Computed values

Calculations on GeI2 (R-3m) with GLLB-SC yield a theoretical band gap of 3.09 eV. Experimentally, GeI2 (P-3m1) has a band gap of 2.59 eV (optical measurement).
With DFT-PBE, we obtain for ZrHf2TiO8 (C222, no. 21) an energy of formation of -3.40 eV/atom.
Calculations on a (010) slab of Ge2BiSbTe5 (Cm, no. 8) (12.1 Å film) with PET-MAD-S 1.6 (machine-learned potential) yield a surface energy of 0.09 J/m2.
With DFT (LDA), we obtain for Sb on the W site (SbW) in ordered W0.25Mo0.75N (P-3m1, no. 164) (1 in 4) a density of states within about 0.4 eV of the Fermi level of 0.384 states/eV per atom.
With PBE0, we obtain for Cl on the Te site (ClTe) in zinc telluride (ZnTe) (I-4m2, no. 119) (under +1.2% of biaxial strain in the (001) plane, 25% Cl) (remark: doubtful) a net spin moment of the cell of 0.033 μB and a largest spin moment on one atom of 0.004 μB.
Calculations on a (11-20) slab of B2NP (R3m, no. 160) (10.2 Å film) with DFT-PBE yield a work function of 4.74 eV.
With HSE06@PBE, we obtain for an atomically thin sheet of zirconium nitride chloride (ZrNCl) an electron affinity of 4.15 eV.
Calculations on the neutral B vacancy (VB) in cristobalite-type boron phosphate (48-atom cell, from the pure elements) with DFT-r2SCAN yield a defect formation energy of 11.92 eV.
With DFT-r2SCAN, we obtain for a (001) slab of B1 magnesium sulphide (10.4 Å film) an ionization energy of 5.82 eV.
With LAK, we obtain for TaNb5As3P3 (Cm, no. 8) a density of states within about 0.4 eV of the Fermi level of 0.211 states/eV per atom.
With DFT-r2SCAN, we obtain for an atomically thin sheet of MoReSe2S2 a density of states within about 0.4 eV of the Fermi level of 0.378 states/eV per atom.
With DFT (LDA), we obtain for NaLiTaNbO6 (C2, no. 5) (remark: doubtful: it includes the strain energy of another functional's geometry) an energy of mixing from Li2TaNbO6 and Na2TaNbO6 in the C2 structure of -0.545 meV/atom.
With DFT-r2SCAN, we obtain for Ag on the Cu site (AgCu) in RbCuO (I4/mmm, no. 139) (1 in 12) (remark: doubtful: it includes the strain energy of another functional's geometry) a substitution energy of 0.60 eV.
Calculations on C on the N site (CN) (next to 1 In and 5 Sc) in ordered Sc0.75In0.25N (P4/mmm, no. 123) (1 in 16) with DFT (LDA) (remark: doubtful: it includes the strain energy of another functional's geometry) yield a substitution energy of 4.82 eV.
Calculations on a (10-10) slab of NiAs-type PtPb (3.8 Å film) with DFT-PBE yield a surface energy of 0.61 J/m2.
With r2SCAN+D3(BJ), we obtain for a (100) slab of iridium dioxide (IrO2) (P42/mnm, no. 136) (9.1 Å film) a density of states within about 0.2 eV of the Fermi level of 0.711 states/eV per atom.